First-principles data

When a sheet of Al2SeS (R3m) (4 layers) is calculated with LDA (remark: doubtful), the electron affinity (EA) is 4.38 eV.
We ran PBE on the (11-20) surface of Ga3AlP3As (R3m) (9.7 Å film) and found that its electron affinity (EA) is 4.33 eV.
We ran MACE-MPA-0 (machine-learned potential) on a substitutional Sb impurity at the Si site (SbSi) (site 3 of 4) in SiC (carborundum) (Cm) (substituted fraction x = 1/16) and found that its substitutional energy is 2.56 eV.
When a neutral Al vacancy (site 1 of 4) in GaAl2AsSb2 (P1) (24-atom cell, from the pure elements) is calculated with PBE (remark: doubtful), the formation energy E_f is 2.12 eV.
We ran PBE on a neutral C-site vacancy (VC) (next to 5 Nb and 1 Ta) in TaNb2C3 (I4/mmm) (30-atom supercell, elemental reference states) and found that its formation energy E_f is 0.31 eV.
When skutterudite nickel triphosphide is calculated with PBEsol, the DOS within ~0.4 eV of EF is 0.408 states/eV per atom.
We ran PBEsol on PdNiSi2 (P2_1/m) and found that its a-axis length is 5.353 angstrom, its lattice parameter b is 3.390 angstrom, its lattice constant c is 5.834 angstrom, its density is 6.943 g/cm3, its mean nearest-neighbor separation is 2.326 angstrom and its cell angle beta (conventional cell) is 90.45 degrees.
We ran PBEsol on the (010) face of SnHfS3 (Pnma) (film thickness 3.7 Å) and found that its valence band maximum below the vacuum level is 6.27 eV.
When TaNbO5 (Pm) is calculated with B3LYP, the calculated width of the largest electronic gap close to EF is 3.404 eV and the calculated energy of the lowest unoccupied state relative to the highest occupied state is 3.404 eV.
We ran WC on the (110) face of Mn2Fe2Co (C2/m) (film thickness 11.1 Å) and found that its calculated band-gap energy is 0.00 eV.
We ran r²SCAN on the (010) surface of Ta2O5 (Pmmn) (19.5 Å film) and found that its valence band maximum below the vacuum level is 5.88 eV.
When the (100) face of ordered Hf0.5Zr0.5O2 (P2_1) (film thickness 10.1 Å) is calculated with PBEsol, the electron affinity (EA) is 3.72 eV.
We ran EAM (force field) on Cu2Al3 (P-3m1) and found that its volume per atom is 13.7 Å³ per atom.
We ran r²SCAN on a (10-10) film of PdAuSn2 (approximately 15 Å thick, with Bi on the outermost Sn sites) and found that its WF is 4.26 eV.
We ran SevenNet-l3i5+D3(BJ) (machine-learned potential) on MgTe (magnesium telluride) (F-43m) and found that its volume per atom is 33.0 Å³ per atom. In experiments on MgTe (P63mc), the volume is 32.42 Å³/atom (diffraction).
We ran SCAN on Nb6C5N (P-31m) and found that its DOS within ~0.4 eV of EF is 0.387 states/eV per atom.
We ran LDA on the (100) surface of GaAl2As3 (I-4m2) (10.0 Å film) (remark: doubtful: it includes the strain energy of another functional's geometry) and found that its E_surf is 0.90 J m⁻².
When PbCdSSe (P3m1) is calculated with r²SCAN, the conduction-band effective mass is 0.28 m_0.
We ran PBEsol on ordered Na2Se0.25S0.75 (Pm-3m) and found that its direction-averaged optical dielectric constant is 3.659, its n∞ (orientational average) is 1.913 and its extraordinary minus ordinary refractive index is 0.000.
When Ga (Cmce) is calculated with PBE, the a-axis length is 4.551 angstrom, the lattice parameter b is 7.790 angstrom and the lattice constant c is 4.640 angstrom. As measured, it has a = 4.523, b = 7.661, c = 4.524 Å (diffraction, on the paper's own axes).
When Sn2STe2Se (P2/m) is calculated with PBEsol+D3(BJ), the calculated band-gap energy is 0.00 eV.
We ran LDA on InGaNAs (R3m) and found that its DOS within ~0.2 eV of EF is 0.271 states/eV per atom.
When Ni2TaCo6Al3 (Pmm2) is calculated with MACE-MPA-0 (machine-learned potential), the K0 is 179 GPa.
We ran r²SCAN on a substitutional W impurity at the Nb site (WNb) in NbMoB4 (P6/mmm) (substituted fraction x = 1/4) and found that its DOS within ~0.4 eV of EF is 0.390 states/eV per atom.